Computed values

r²SCAN predicts that Rb2NaNp3O12 in R-3m has a theoretical direct gap E_g,dir with spin-orbit coupling included of 0.79 eV.

r2SCAN+rVV10 gives monoclinic AgCsKSb in P2₁/m a theoretical direct gap E_g,dir with spin-orbit coupling included of 1.28 eV.

r²SCAN gives tetragonal AgF₆ScTl₂ in I4/m a theoretical direct gap E_g,dir with spin-orbit coupling included of 2.95 eV.

r²SCAN gives orthorhombic Li₁₄O₁₄Pb₃Rb₂ in Immm a theoretical direct gap E_g,dir with spin-orbit coupling included of 2.71 eV.

r2SCAN+rVV10 gives monoclinic ClS₂TlZr in P2₁/m a theoretical direct gap E_g,dir with spin-orbit coupling included of 1.40 eV.

r²SCAN gives monoclinic NaO₅SiTa in C2/c a theoretical direct gap E_g,dir with spin-orbit coupling included of 4.36 eV.

r2SCAN+rVV10 predicts that rhombohedral Br₈Hg₃Mg in R3̄m has a theoretical direct gap E_g,dir with spin-orbit coupling included of 1.92 eV.

r2SCAN+rVV10 predicts that CsHg2S2Cl in Pmmn has a theoretical direct gap E_g,dir with spin-orbit coupling included of 3.07 eV.

r²SCAN predicts that tetragonal AcAgF₄ in P4/mmm has a theoretical direct gap E_g,dir with spin-orbit coupling included of 2.94 eV.

r2SCAN+rVV10 gives rhombohedral AcAsCaTe in R3m a theoretical direct gap E_g,dir with spin-orbit coupling included of 1.53 eV.

r²SCAN gives orthorhombic F₆RhSrTl in Imma a theoretical direct gap E_g,dir with spin-orbit coupling included of 1.54 eV.

r2SCAN+rVV10 gives KPbBiCl6 in P-31c a theoretical direct gap E_g,dir with spin-orbit coupling included of 2.88 eV.

r2SCAN+rVV10 predicts that (H6IO6)(HSO4) in P-1 has a theoretical direct gap E_g,dir with spin-orbit coupling included of 3.40 eV.

r²SCAN predicts that triclinic F₈Na₂Sn₃ in P1 has a theoretical direct gap E_g,dir with spin-orbit coupling included of 3.48 eV.

r²SCAN gives LuBiO3 in C2/c a theoretical direct gap E_g,dir with spin-orbit coupling included of 3.06 eV.

r²SCAN predicts that trigonal H₂IN₃Sr₆ in P3̄m1 has a theoretical direct gap E_g,dir with spin-orbit coupling included of 2.21 eV.

r2SCAN+rVV10 predicts that trigonal BiCl₆InSn in P3̄1c has a theoretical direct gap E_g,dir with spin-orbit coupling included of 1.45 eV.

r2SCAN+rVV10 gives monoclinic CdCl₈Mg₂Sn in P2/m a theoretical direct gap E_g,dir with spin-orbit coupling included of 3.65 eV.

r²SCAN gives trigonal AgCl₆LiPt in P3̄1c a theoretical direct gap E_g,dir with spin-orbit coupling included of 1.59 eV.

r2SCAN+rVV10 predicts that triclinic Cl₈Li₂PbPd in P1̄ has a theoretical direct gap E_g,dir with spin-orbit coupling included of 0.79 eV.

r2SCAN+rVV10 gives trigonal CsPb₂RbSb₂ in P3m1 a theoretical direct gap E_g,dir with spin-orbit coupling included of 0.27 eV.

r²SCAN predicts that monoclinic AlO₅SbSr in C2/c has a theoretical direct gap E_g,dir with spin-orbit coupling included of 3.76 eV.

r2SCAN+rVV10 predicts that monoclinic Ba₂P₃Pa in C2/m has a theoretical direct gap E_g,dir with spin-orbit coupling included of 0.97 eV.

Experimentally, Sr3SbN (Pm-3m) has an optical gap of 1.15 eV (at an unstated temperature, by diffuse reflectance, on a powder). r2SCAN+rVV10 predicts that Sr3SbN in P63/mmc has a theoretical direct gap E_g,dir with spin-orbit coupling included of 1.22 eV.